Simulation summary

MgHfSi₂O₇ (C2), +1.2% biaxial strain parallel to (010) | HSE06@PBE | calculated band gap: 6.63 eV
Bi₅AsSe₃Te₃ (P3m1) | DFT-HSE06 (remark: doubtful: the step to a band edge, which was taken from another method's bands, may not hold here) | calculated band gap: 0.00 eV
LiGaO₂ (lithium metagallate) (P4/mmm), +0.8% [001] uniaxial strain | HSE06@PBE | calculated band gap: 3.10 eV [experiment: unstrained LiGaO2 (Pna21): band gap 5.2 eV]
InAlP2 (P-4m2), +0.5% uniaxial strain along [110] | DFT-HSE06 | calculated band gap: 2.32 eV [experiment: In0.5Al0.5P (zincblende random alloy, F-43m): smallest direct gap 2.6 eV (film, low-temperature optical absorption)]